Simulation summary

With OFR2, we obtain for cubic Laves phase LuAl2 (Fd-3m) a formation energy from the elements of -0.53 eV atom⁻¹.

Calculations on Heusler Ru2TiSi with HSE06 yield a formation energy from the elements of -1.17 eV atom⁻¹.

With HSE06+D3, we obtain for Ba2SmInSe5 (Cmc21) a formation energy from the elements of -1.93 eV atom⁻¹.

Experiment gives CrF3 (R-3c) a formation enthalpy of -277 kcal/mol (298 K). With revTPSS, we obtain for CrF3 (R-3c) a formation energy from the elements of -2.64 eV atom⁻¹.

Experimentally, WTe2 (Pmn21) has a formation enthalpy of -38 kJ/mol, or -0.131 eV/atom (single crystal, 298.15 K, fluorine combustion calorimetry). Calculations on WTe2 (Pmn21) with BEEF-vdW yield a formation energy from the elements of -0.05 eV atom⁻¹.

Experimentally, EuSe (Fm-3m) has a formation enthalpy of -392.4 kJ/mol (rock-salt, 298 K). Calculations on rock salt EuSe with PBEsol yield a formation energy from the elements of -2.09 eV atom⁻¹.

With r2SCAN+D4, we obtain for half-Heusler HfPdSn (F-43m) a formation energy from the elements of -0.78 eV atom⁻¹.

With r2SCAN0, we obtain for LuFe2O4 (R-3m) a formation energy from the elements of -2.60 eV atom⁻¹.

As measured, Hg2SO4 (P2/c) has a formation enthalpy of -741.99 kJ/mol (298 K). With revTPSS, we obtain for Hg2SO4 (P2/c) a formation energy from the elements of -0.90 eV atom⁻¹.

Calculations on AgVO2(IO3)2 (Pccn) with r2SCAN yield a formation energy from the elements of -0.92 eV atom⁻¹.

Calculations on brown phase BaNd2CuO5 with PBE+D3 yield a formation energy from the elements of -2.64 eV atom⁻¹.

Calculations on layered Cs3Sb2I9 with MS2 yield a formation energy from the elements of -0.95 eV atom⁻¹.

Calculations on spinel Yb2CdS4 with revPBE+D3 yield a formation energy from the elements of -1.43 eV atom⁻¹.

Experiment gives In2Te3 (F-43m) a formation enthalpy of -47.4 kcal/mol (298 K, combustion calorimetry). Calculations on In2Te3 (Imm2) with r2SCAN0 yield a formation energy from the elements of -0.54 eV atom⁻¹.

Calculations on Laves phase CsBi2 with PBEsol yield a formation energy from the elements of -0.35 eV atom⁻¹.

With LAK, we obtain for chalcopyrite AgAlS2 (I-42d) a formation energy from the elements of -0.98 eV atom⁻¹.

In the lab, CaMg(CO3)2 (R-3) shows a formation enthalpy of -2326.3 kJ/mol, or -2.411 eV/atom (298.15 K). With B3LYP, we obtain for dolomite CaMg(CO3)2 a formation energy from the elements of -2.33 eV atom⁻¹.

Calculations on CeOs4P12 (Im-3) with r2SCAN0 yield a formation energy from the elements of -0.81 eV atom⁻¹.

With PBEsol, we obtain for wurtzite-stannite Cu2CdGeS4 a formation energy from the elements of -0.44 eV atom⁻¹.

Calculations on La3Si2 (P4/mbm) with LDA yield a formation energy from the elements of -0.64 eV atom⁻¹.

Calculations on K3Cu3Th2S7 (Cmcm) with optB86b-vdW yield a formation energy from the elements of -1.41 eV atom⁻¹.

With vdW-DF-cx, we obtain for Cs2Sb (Pnma) a formation energy from the elements of -0.50 eV atom⁻¹.

As measured, InSe (R3m) has a formation enthalpy of -118 kJ/mol, or -0.611 eV per atom (at 298 K). With rev-vdW-DF2, we obtain for gamma-InSe (R3m) a formation energy from the elements of -0.49 eV atom⁻¹.

Measurements on Si2ON2 (Cmc21) find a formation enthalpy of -925 kJ/mol, or -1.917 eV/atom (sinoite, 298.15 K). With BEEF-vdW, we obtain for Si2ON2 (Cmc21) a formation energy from the elements of -1.59 eV atom⁻¹.

Experimentally, Tl2S (anti-CdI2 type) has a formation enthalpy of -97 kJ/mol, or -0.335 eV/atom. With OFR2, we obtain for carlinite (Tl2S) a formation energy from the elements of -0.38 eV atom⁻¹.

Calculations on tetragonal BiOI (P4/nmm) with HSE06 (remark: it relaxed far from the starting structure) yield a formation energy from the elements of -0.93 eV atom⁻¹.

With PBEsol, we obtain for RhSn2 (I4/mcm) a formation energy from the elements of -0.44 eV atom⁻¹.

In the lab, CoFe2O4 (cubic, Fd-3m) shows a formation enthalpy of -1088.7 kJ/mol (298 K). Calculations on inverse spinel CoFe2O4 (Imma) with revPBE+D3 (remark: D3 may have made this false) yield a formation energy from the elements of -1.12 eV atom⁻¹.

As measured, Ta5Si3 (I4/mcm) has a formation enthalpy of -74.7 kcal/mol (298 K). With PBE0, we obtain for α-Ta5Si3 (I4/mcm) a formation energy from the elements of -0.77 eV atom⁻¹.

In experiments on CuWO4 (P-1), the formation enthalpy is -1105 kJ/mol (298 K). Calculations on triclinic CuWO4 with PBEsol yield a formation energy from the elements of -1.63 eV atom⁻¹.

In the lab, Li3N (P6/mmm) shows a formation enthalpy of -164.6 kJ/mol (298 K). With r2SCANh, we obtain for alpha-Li3N a formation energy from the elements of -0.44 eV atom⁻¹.

In the lab, KIO4 (I41/a) shows a formation enthalpy of -467.23 kJ/mol, or -0.80709 eV/atom (298 K). With revPBE+D3, we obtain for scheelite-type KIO4 a formation energy from the elements of -0.70 eV atom⁻¹.